First-principles data

Within CHGNet 0.3.0 (machine-learned potential), AlCu in P-1, #2 (under uniaxial strain of -1% in the [001] direction) is found to have a mean atomic volume of 14 Å³/atom. In experiments on unstrained AlCu (C2/m), the volume is 14.03 Å³/atom (diffraction). CdIn2SnSb4 in Cm (-0.75% biaxial strain in the (001) plane) was studied in PET-OMAD-S (machine-learned potential), where its mean atomic volume equals 34 Å³/atom.